{"formula": "spinel cadmium indate", "case": "biaxially strained by -2% in the (110) plane", "xc": "GLLB-SC", "computed direct gap Eg,dir [eV]": 2.684}
{"formula": "GeS", "sg": "R3m", "case": "+1.5% biaxial strain in the (0001) plane", "xc": "r2SCAN", "remark": "doubtful: it relaxed to a cell whose proportions differ from the given one's by over 8%", "computed direct gap Eg,dir [eV]": 0.701, "measured": "unstrained GeS (Pnma): smallest direct gap = 1.59 eV (single crystal, 295 K, photoreflectance)"}